Simulation summary

Compound	Symmetry	Case	Theory	Remark	Result	lab value
GeSi3C3Sn	P3m1	-	DFT (PBEsol)	-	DOS near E_F (about ±0.2 eV) 0.173 states/eV per atom	-
monoclinic Ge4ScBi3Te10	No. 6	(001)-plane biaxial strain: -0.75%	r2SCANh	doubtful: the step to a band edge, which was taken from another method's bands, may not hold here	theoretical lowest direct bandgap 1.084 eV	-
tetragonal Mn2CoPd	No. 123	-	DFT-LDA	doubtful	spin polarization near the Fermi level 37.26 %	-
PtCu	Pm-3m	-	PW91	-	DOS near E_F (about ±0.2 eV) 1.011 states/eV per atom; ⟨v_F⟩ 3.152 10⁵ m/s; relative energy vs. the Cmmm polymorph -11.00 meV atom⁻¹	-
tetragonal LaBi2O4Cl	No. 123	in the unit cell of YBi2O4Cl	hybrid DFT (HSE06)	-	theoretical band gap 2.28 eV	unstrained LaBi2O4Cl (P21/c): band gap = 2.79 eV (powder, optical absorption edge)
tetragonal Pb2CGe	No. 115	-	PET-OMAD-S (machine-learned potential)	without LO-TO splitting	highest-frequency Γ mode without LO–TO splitting 419 cm⁻¹	-
trigonal Bi6Te5Se	No. 156	-1% strain applied along the [1-100] axis	HSE06@PBE	doubtful: the k-points may have missed a band edge, or a crossing of bands	theoretical lowest direct bandgap 0.261 eV	-
tetragonal In3SbP2	No. 119	-	DFT (r2SCAN)	-	atomic volume 28.7 A^3/atom	-
AsSbSTe2	-	sheet, +3.2% biaxial strain in its plane	DFT-LDA	-	average nearest-neighbor distance 2.797 Å; vertical distance between the top and bottom atoms 6.622 Å; min. Sb–1NN distance 2.681 Å; longest Sb bond length in the first coordination shell 2.681 Å	-
MgZn3O4	Amm2	+2% uniaxial strain along [100], other dimensions held	DFT (PBEsol)	-	theoretical band gap 1.22 eV	Mg0.25Zn0.75O (alloy, wurtzite, P63mc): band gap = 3.8 eV (film, 300 K, optical absorption)
alpha-WO3	No. 129	-	WC	without LO-TO splitting	highest-frequency Γ mode without LO–TO splitting 1042 cm⁻¹	-
hexagonal-diamond Ge	No. 194	(0001)-plane biaxial strain: +3.6%	DFT (PBEsol)	-	atomic volume 24.4 A^3/atom	unstrained Ge (Fd-3m): volume = 22.64 Å³/atom (298 K, diffraction)
1T-PtTe2	-	-	DFT (PBEsol)	-	ρ 10.30 g/cc; average nearest-neighbor distance 2.695 Å; lattice parameter a 4.047 Å; unit-cell parameter c 5.119 Å; mean Pt-site bond distance (CN = 6) 2.695 Å	density = 10.16 g/cm³ (moncheite), a = 4.026, c = 5.221 Å (Cd(OH)2 type, 293 K, X-ray powder diffraction)
hexagonal VMoSe4	No. 187	-	PBE+D3(BJ)	-	formation energy per atom -0.69 eV atom⁻¹	-
cubic SrLaFeTiO6	No. 216	in the unit cell of BaLaFeTiO6	DFT (r2SCAN)	-	largest atomic spin magnetic moment 4.103 Bohr magnetons	-
Nb4TiCN4	R3m	at 5 GPa	DFT (r2SCAN)	-	DOS near E_F (about ±0.2 eV) 0.416 states/eV per atom	-